MoInCa2O6 (P21/c) / DFT-HSE06 / computed band gap: 1.9 eV
Ru2Ta6Ti (C2/m) / DFT-r2SCAN / C44: 92.3 GPa / C55: 86.4 GPa / C66: 86.8 GPa / C15: 5.8 GPa / C25: -2.1 GPa / C35: 9.7 GPa
Pd3RhHf4 (Pm) / DFT-r2SCAN / computed band gap: 0.0 eV
CsUOBr4 (C2/m) / r2SCAN+rVV10 / average electron effective mass: 15.00 mₑ
FrAmW2O8 (P-1) / r2SCAN+U / electric field gradient V_zz at Fr: 9.76 ×10²¹ V/m² / asymmetry parameter of the electric field gradient at Fr: 0.39
LaScGa2Al2 (P-3m1) / DFT-r2SCAN / La 5d orbital occupancy per atom: 2.4 / La 5d-band center vs. E_F (occupied states): -1.90 eV / La 4f orbital occupancy per atom: 0.1 / La 4f-band center vs. E_F (occupied states): -1.60 eV / Sc 3d orbital occupancy per atom: 1.9 / Sc 3d-band center vs. E_F (occupied states): -2.04 eV
UHSe2 (R3m) / r2SCAN+rVV10 shifted to the HSE06 gap / computed optical absorption onset relative to E_g: 0.07 eV / energy at which direct absorption first reaches 10 per micrometre: 1.89 eV / absorption coefficient at 589 nm from direct transitions: 25 per μm / ideal solar cell efficiency η (thickness L = 0.5 μm, direct absorption): 24.0 %
NiLaSbH2 (P63/mmc) / DFT-HSE06 / computed band gap including spin-orbit coupling: 0.00 eV
Tl3(SO4)F (P-43m) / r2SCAN shifted to the HSE06 gap / long-wavelength index of refraction: 1.93 / high-frequency dielectric constant ε_∞: 3.73 / n(589 nm): 1.99 / V-number: 22 / energy at which direct absorption first reaches 1 per micrometre: 4.27 eV / computed optical absorption onset relative to E_g: 0.84 eV
TmFe2Si2 (I4/mmm) / DFT-r2SCAN / thulium 5d density of states at the Fermi energy per eV per thulium atom: 0.33 / iron 3d density of states at the Fermi energy per eV per iron atom: 0.34 / silicon 3p density of states at the Fermi energy per eV per silicon atom: 0.14
CdNaSb (Pnma) / r2SCAN+rVV10 / bulk-to-shear modulus ratio: 2.19 / P-wave velocity V_P: 3.36 km/s / v_t: 1.79 km/s / average speed of sound: 2.00 km/s / θ_D: 200 K / minimum lattice contribution to the thermal conductivity: 0.44 W m-1 K-1 [experiment: longitudinal speed of sound 2.84 km/s (at room temperature, by ultrasonic echoes), transverse speed of sound 1.564 km/s (ceramic, measured speed of sound), mean speed of sound 1.743 km/s (polycrystal)]
SrB4O7 (Pmn21) / DFT-r2SCAN / C44: 118 GPa / C55: 136 GPa / C66: 131 GPa